Computed values

According to GGA-PBEsol, Hf3ZrPt4Ge4 (P-43m) has a longitudinal speed of sound in a polycrystal of 4.514 km/s, a transverse speed of sound in a polycrystal of 2.309 km/s and an elastic Debye temperature of 288.4 K.
According to GGA-PBE, Ga<sub>5</sub>AlAs<sub>6</sub> (Cm, monoclinic) has a longitudinal speed of sound in a polycrystal of 4.945 km/s, a transverse speed of sound in a polycrystal of 2.887 km/s and an elastic Debye temperature of 330.9 K.
Experiment gives C (Fd-3m) a longitudinal speed of sound of 18.3 km/s (diamond), a transverse speed of sound of 12.8 km/s (diamond) and a Debye temperature of 2230 K (diamond). At the GFN1-xTB (tight binding) level, diamond (carbon) shows a longitudinal speed of sound in a polycrystal of 18.36 km/s, a transverse speed of sound in a polycrystal of 11.91 km/s and an elastic Debye temperature of 2195 K.
When AlP (F-43m) is measured, the Debye temperature is 687 K (300 K). According to GGA-PBEsol, zinc-blende aluminum monophosphide has a longitudinal speed of sound in a polycrystal of 7.929 km/s, a transverse speed of sound in a polycrystal of 4.410 km/s and an elastic Debye temperature of 534.5 K.
At the PET-MAD-S 1.6 (machine-learned potential) level, In3AlGaP3As2 (Cm) shows a longitudinal speed of sound in a polycrystal of 4.885 km/s, a transverse speed of sound in a polycrystal of 2.721 km/s and an elastic Debye temperature of 310.6 K.
At the PBE+D3 level, SiCO<sub>4</sub> (C222<sub>1</sub>, orthorhombic) shows a longitudinal speed of sound in a polycrystal of 7.088 km/s, a transverse speed of sound in a polycrystal of 4.568 km/s and an elastic Debye temperature of 695.6 K.
In the lab, NaBr (Fm-3m) shows a longitudinal speed of sound of 3.33 km/s (rock salt, 300 K, Hill average of single-crystal elastic constants, ultrasonic pulse), a transverse speed of sound of 1.885 km/s (298 K) and a Debye temperature of 225 K (measured at about half the Debye temperature). According to TPSS, rock-salt sodium bromide has a longitudinal speed of sound in a polycrystal of 3.247 km/s, a transverse speed of sound in a polycrystal of 1.891 km/s and an elastic Debye temperature of 207.7 K.
As measured, SrTiO3 (Pm-3m) has a longitudinal speed of sound of 8.03 km/s (perovskite structure, polycrystal), a transverse speed of sound of 4.778 km/s (perovskite, cubic, 298 K, Hill average of single-crystal constants, ultrasonic pulse) and a Debye temperature of 515 K (from heat capacity below 9 K, on a single crystal). According to r²SCAN, cubic strontium titanium trioxide (Pm-3m, cubic) has a longitudinal speed of sound in a polycrystal of 8.307 km/s, a transverse speed of sound in a polycrystal of 4.893 km/s and an elastic Debye temperature of 706.6 K.